| Formula | Space group | Case | Method | Remark | Result | observed |
|---|---|---|---|---|---|---|
| LaC2 | I4/mcm | - | DFT (r2SCAN) | - | calculated density 5.56 g/cc; formation energy ΔE_cp relative to the most competing phases 431 meV/atom; cohesion energy 6.28 eV per atom; electronic density of states at the Fermi level N(E_F) 0.71 per eV per atom | LaC2 (CaC2 type, I4/mmm): density = 5290 kg/m³ |
| AlPtPd2Fe2 (001) | #10 | - | DFT (r2SCAN) | - | surface formation energy 1.58 J/m^2 | - |
| GaScO3 | #185 | - | DFT (r2SCAN) | - | calculated density 4.96 g/cc; formation energy ΔE_cp relative to the most competing phases 0 meV/atom; cohesion energy 6.02 eV per atom | - |
| CuGa7Al7BiAs16 | C2 | - | hybrid DFT (HSE06) | - | theoretical E_gap 0.00 eV | - |
| Ni4ZrMg (210) | #216 | nonmagnetic calculation | DFT (r2SCAN) | - | surface formation energy 2.24 J/m^2 | - |
| double perovskite ZrMgLa2O6 | - | - | hybrid DFT (HSE06) | - | ε_s 26.8 | - |
| Y5N3Te3 | Cmcm | - | DFT (r2SCAN) | - | volume 27.5 Å^3/atom | - |
| ScTi2Tc2 | R-3m | - | DFT (r2SCAN) | - | volume 16.3 Å^3/atom | - |
| NiSiO3 | R-3 | - | DFT (r2SCAN) | - | maximum atomic magnetic moment μ_max 1.64 μ_B; μ_0M_s 0.00 T; min(E_non-FM) − E_FM -6 meV per magnetic atom | - |
| Al4HfC4 | #164 | - | hybrid DFT (HSE06) | - | theoretical E_gap 0.45 eV | - |
| Al12MgBa7KSbO24 | #160 | - | r2SCANh | - | theoretical E_gap 1.96 eV | - |
| TiHgTeO6 | #146 | - | DFT (r2SCAN) | - | bulk modulus 154 GPa | - |
| Zn3Pt2Rb | #63 | - | DFT (r2SCAN) | - | calculated density 8.98 g/cc; formation energy ΔE_cp relative to the most competing phases -2 meV/atom; cohesion energy 3.23 eV per atom; electronic density of states at the Fermi level N(E_F) 0.24 per eV per atom | - |
| Lu2P3N7 (101) | #113 | - | DFT (r2SCAN) | - | surface formation energy 1.92 J/m^2 | - |
| CoRe3 (0001) | #194 | - | RPBE | - | ΔE_N (RPBE) -1.17 eV | - |
| Ti2Sc3Ge3 (130) | #63 | - | DFT (r2SCAN) | - | surface formation energy 1.29 J/m^2 | - |
| CaCs2I4 | #139 | - | DFT (r2SCAN) | - | volume 51.8 Å^3/atom | - |
| Fe5Na3O9 | #15 | - | r2SCAN+U | - | volume 12.6 Å^3/atom | volume = 12.59 Å³/atom (diffraction) |
| V6WRu | I4/mmm | (314) surface | DFT (r2SCAN) | - | electron work function 4.02 eV | - |
| Ag2Te2S (001) | #12 | - | RPBE | on (001), nearest to Te | RPBE energy barrier for dissociative chemisorption of O2(g) 1.05 eV; dissociative chemisorption energy of O2 with fragments on neighbouring sites at the RPBE level -1.72 eV; RPBE transition-state energy for O2 dissociation 1.04 eV | - |
| iron(III) molybdate | #60 | - | r2SCAN+U | - | maximum atomic magnetic moment μ_max 4.03 μ_B; μ_0M_s 0.00 T; min(E_non-FM) − E_FM -7 meV per magnetic atom | Fe2Mo3O12 (P21/c): ordered moment = 4.34 μB (for Fe, neutron diffraction) |
| AlNi5Ge3 | #193 | - | DFT (r2SCAN) | - | total magnetic moment per atom 0.00 μ_B/atom | - |
| Y5Ge4 | R3 | - | DFT (r2SCAN) | - | total magnetic moment per atom 0.00 μ_B/atom | - |
| Be2InAsTe2 | Cmc21 | Hf on In's site | the study of a defect in HSE06 (with r2SCAN+rVV10's lattice and size correction) | - | HSE06 hafnium donor ionization energy 0.80 eV; ionisation energy of the defect's deepest level with respect to the nearer band edge (HSE06) 0.80 eV | - |
| Sc12K2Ge3P2S10 | #12 | - | DFT (r2SCAN) | - | bulk modulus 60 GPa | - |
| MgVO2 | P2/c | - | DFT (r2SCAN) | - | modulus of rigidity 118 GPa; modulus of elasticity 290 GPa | - |
| YNdBI2Br6 | #1 | - | hybrid DFT (HSE06) | 4f levels left out | theoretical E_gap 3.52 eV | - |
| TaRb3Te4 | #62 | - | r2SCAN+rVV10 | - | modulus of rigidity 6 GPa; modulus of elasticity 17 GPa | - |
| AlCdSbSe | #160 | - | r2SCAN+rVV10 | - | formation enthalpy -0.51 eV per atom | - |
| barium nickel trioxide | #166 | - | DFT (r2SCAN) | - | formation enthalpy -1.91 eV per atom | - |
| monoclinic BIT | - | - | DD-r2SCANH with spin-orbit coupling | - | theoretical E_gap 3.78 eV | Bi4Ti3O12 (phase not stated): band gap = 3.1 eV |
| GaO2H2Cl | #14 | - | DFT (r2SCAN) | - | calculated density 3.38 g/cc; formation energy ΔE_cp relative to the most competing phases 20 meV/atom; cohesion energy 3.82 eV per atom | - |